MgZnO2 (space group C2/m), at 10 GPa | SevenNet-0 (machine-learned potential) | volume 9.4 Å³ per atom
calcite-type zinc carbonate, uniaxially strained by +1% along [11̄00] | PET-MAD-S 1.6 (machine-learned potential) | volume 9.4 Å³ per atom [observed: unstrained ZnCO3 (R-3c): volume 9.39 Å³/atom (diffraction)]